DFT results

Sn₃GeSi₂ (Cm), As_Sn defect (site 2 of 6), 1/18 substitution by r²SCAN (remark: doubtful: the k-mesh, or the interpolation on it, may be too coarse) → substitutional energy 0.47 eV
RhLa₂Se (R3̄m), (112̄0) slab, 6.2 Å thin film by HSEsol+SOC (remark: doubtful: it includes the strain energy of another functional's geometry) → specific surface energy 1.10 J/m²
HfSnPt2Se8 (P2/m), Bi substituting for Hf, 1 in 4 by HSE06+D3(BJ) → computed largest gap near EF 0.349 eV, computed highest occupied to lowest unoccupied eigenvalue gap 0.000 eV
β-lutetium pyrosilicate, Cu_Si defect, 1/6 substitution by PBEsol → computed largest gap near EF 3.624 eV, computed highest occupied to lowest unoccupied eigenvalue gap 0.458 eV [lab value: undoped Lu2Si2O7 (C2/m): optical gap 7.15 eV (10 K, exciton peak in synchrotron VUV luminescence excitation)]
MnFeAl (P4/nmm), (100) surface, 7.0 Å film by rev-vdW-DF2 (remark: doubtful: it includes the strain energy of another functional's geometry) → specific surface energy 2.68 J/m²
BiCaBa₂O₆ (R3̄), Na_Ca defect, 1/4 substitution by OFR2 → electronic DOS in a window of about ±0.4 eV centered on the Fermi energy 0.907 states/eV per atom
AlGa₄InP₆ (Pmm2), Si_Ga defect (site 2 of 4), 1/8 substitution by r²SCAN → substitutional energy 1.63 eV
TaHfSe₂Te₂ (P1̄), Te_Se[0] defect (next to 2 Hf and 1 Ta), 24 atoms per supercell, pure elements as reference by r²SCAN (remark: doubtful: it includes the strain energy of another functional's geometry) → formation enthalpy 0.94 eV